First-principles data

cubic ZrC by MS2 => bulk elastic modulus 233 GPa [observed: bulk modulus = 223 GPa (rock salt, single crystal, from measured single-crystal elastic constants)]
GdAlO3 perovskite by BEEF-vdW => bulk elastic modulus 181 GPa [observed: bulk modulus = 203 GPa]
NaCl-type SrO by rVV10 => bulk elastic modulus 90 GPa [observed: bulk modulus = 89 GPa]
InNbO4 (P2/c, #13) by DFT-r2SCAN => bulk elastic modulus 182 GPa [observed: bulk modulus = 179 GPa (powder, synchrotron X-ray diffraction under pressure)]